First-principles data

Formula	Symmetry	observed	Theory	Incompressibility [GPa]
TbCo9Si2	I41/amd	-	r²SCAN	164
Pd2Ag2Al	I4/mmm, tetragonal	-	r²SCAN	135
RaB6	Pm-3m, cubic	-	r²SCAN	146
Hf3MnPt12	P4/mmm	-	r²SCAN	242
triclinic FeVO4	P-1	bulk modulus 80 GPa (give or take 4, by x-ray diffraction under pressure, on a single crystal)	r²SCAN+U	97
Sc12MgNi6	Im-3, cubic	-	r²SCAN	70
BaGeTeO6	P312, trigonal	-	r²SCAN+rVV10	110
ScZr3N4	Pm-3m	-	PBEsol	258
CaLaFeTaO6	Pc, monoclinic	-	r²SCAN+U	157
MgAuGa	P-62m, hexagonal	-	r²SCAN	88
CaHf(AsO4)2	C2/m, monoclinic	-	r²SCAN+rVV10	65
K2TiF6	P-3m1, trigonal	-	r²SCAN+U+rVV10	38
TlAsO2	Cc, monoclinic	-	r²SCAN+rVV10	25
Ba2CdGa7	P-4m2	-	r²SCAN	52
Cu2CdSiSe4	P-42m	-	r²SCAN	66
YCo2Ga3	P6/mmm, hexagonal	-	r²SCAN	120
BaBe(PO4)F	Cc, monoclinic	-	r²SCAN	79
CsSbO3	Fd-3m, cubic	-	r²SCAN+rVV10	130
rocksalt YAs	-	-	r²SCAN	82
CaCuSF	P4/nmm	-	r²SCAN+rVV10	86
Mg2GaSbN4	Pc, monoclinic	-	r²SCAN	142
Y7In3N2	I4/mmm, tetragonal	-	PBEsol	79
Mo7Tc	Im-3m, cubic	-	r²SCAN	278
C15 KBi2	-	-	r²SCAN+rVV10	34
KNb3O8	Cmcm, orthorhombic	-	r²SCAN	68
Sr4IrO6	R-3c, rhombohedral	-	r²SCAN	106
ZnSeO3	Pnma	-	r²SCAN	94
TlScMo2O8	P-3m1	-	r²SCAN+rVV10	44
CuTi2O2(PO4)2	P21/c, monoclinic	-	r²SCAN+U	114
Mg3Pd4Au	Cmmm, orthorhombic	-	r²SCAN	123
Y2Zn3	Cmcm	-	r²SCAN	69
Ti6GeC4As	P-6m2, hexagonal	-	r²SCAN	193